{"formula": "Ag₂MgSiSe₄", "sg": "I4̄2m, no. 121", "xc": "r2SCAN+rVV10", "ΔEf [eV/atom]": -0.57}
{"formula": "La₃SbO₇", "sg": "Cmcm, no. 63", "xc": "hybrid DFT (HSE06)", "calculated min. direct gap [eV]": 5.01}
{"formula": "silicon dicarbodiimide", "sg": "Pn3̄m, no. 224", "xc": "G0W0 from r2SCAN", "calculated Eg (G0W0) [eV]": 6.99}
{"formula": "Nb₂PdTe₆ (101̄3)", "sg": "P3̄1m, no. 162", "xc": "r2SCAN+rVV10", "remark": "perhaps lowered by a distortion", "surface energy σ [J/m^2]": 0.25}
{"formula": "AgMg₂GaSe₄", "sg": "I4̄2m, no. 121", "xc": "hybrid DFT (HSE06)", "calculated energy band gap [eV]": 2.48}
{"formula": "LaCuZnAs2", "sg": "P3m1", "xc": "r2SCAN+rVV10", "ΔEf [eV/atom]": -0.84}
{"formula": "YBCO-247 (Ba4Y2Cu7O15)", "xc": "DFT (r2SCAN)", "shear modulus [GPa]": 56, "Young modulus [GPa]": 146}
{"formula": "dihafnium nitride (011̄1)", "sg": "P3̄m1, no. 164", "xc": "DFT (r2SCAN)", "E_vac − EF [eV]": 3.95}
{"formula": "Ca₃Sn₂O₇", "sg": "Cmc2₁, no. 36", "case": "start: r²SCAN", "xc": "G0W0 from r2SCAN", "lowest direct QP gap from one-shot GW starting from r2SCAN [eV]": 5.13, "r2SCAN-based G0W0 direct–fundamental gap difference [eV]": 0.06}
{"formula": "GaAlAsP", "sg": "R3m, no. 160", "xc": "r2SCAN+rVV10", "flatness of the Wulff polyhedron": 1, "Wulff-shape surface energy Σγ_hkl A_hkl/ΣA_hkl [J/m^2]": 1.009}
{"formula": "Ba₃Bi₄", "sg": "Cmcm, no. 63", "xc": "r2SCAN+rVV10", "V/N [Å³ per atom]": 39.3}
{"formula": "tetragonal silicon(IV) sulfide (110)", "xc": "r2SCAN+rVV10", "ionization energy [eV]": 7.00}
{"formula": "tetragonal La₂CoO₄", "sg": "I4/mmm, no. 139", "xc": "r2SCAN+U", "magnetic moment [μ_B/atom]": 0.00}
{"formula": "TaVO₅", "sg": "P4/n, no. 85", "xc": "DFT (r2SCAN)", "magnetic moment [μ_B/atom]": 0.00}
{"formula": "CuTaS₃", "sg": "Pnma, no. 62", "xc": "r2SCAN+rVV10", "V/N [Å³ per atom]": 19.4, "expt.": "volume 19.80 Å³/atom (diffraction)"}
{"formula": "Ba₂OTe", "sg": "P4/nmm, no. 129", "xc": "r2SCAN+rVV10", "shear modulus [GPa]": 18, "Young modulus [GPa]": 47}
{"formula": "ZnSiAsP", "sg": "I2₁2₁2₁, no. 24", "xc": "the study of doping limits (r2SCAN, against HSE06's band edges)", "n-type pinning energy below the CBM [eV]": 0.16, "p-type doping limit relative to the valence band maximum [eV]": -0.20}
{"formula": "BaAg₃Cd₂", "sg": "Cmmm, no. 65", "xc": "DFT (r2SCAN)", "calculated energy band gap [eV]": 0.00}
{"formula": "chalcopyrite BeSnAs₂", "xc": "optB86b-vdW", "V/N [Å³ per atom]": 22.3}
{"formula": "CS2", "sg": "Cmce", "case": "interstitial H", "xc": "the study of a defect (r2SCAN+rVV10, against HSE06's band edges)", "defect formation enthalpy at mid-gap EF under the growth conditions most favourable to the defect [eV]": 1.72}
{"formula": "BaSr₂Ca₂F₁₀", "sg": "I4/mmm, no. 139", "xc": "DFT (r2SCAN)", "compression modulus [GPa]": 76}
{"formula": "NaSbSe₂", "sg": "R3̄m, no. 166", "xc": "DFT (r2SCAN)", "r2SCAN electronic dielectric constant": 10.71}
{"formula": "In₃₁IrTe₁₆Se₃₂", "sg": "Cm, no. 8", "xc": "r2SCAN+rVV10", "V/N [Å³ per atom]": 33.4}
{"formula": "Al₂GeTe", "sg": "Pmc2₁, no. 26", "xc": "hybrid DFT (HSE06)", "calculated min. direct gap [eV]": 1.73}